DFT results

A two-dimensional (2D) nanosheet of GeBiSbTe4 was studied in PBE (remark: doubtful), where its ionisation energy equals 4.57 eV.
Experimentally, unstrained MgCo6Ge6 (P6/mmm) has a volume of 13.27 Å³/atom (diffraction). Within PBEsol, MgCo6Ge6 (P6/mmm) (+3.6% [11-20] uniaxial strain) is found to have a volume of 12.9 Å³ per atom.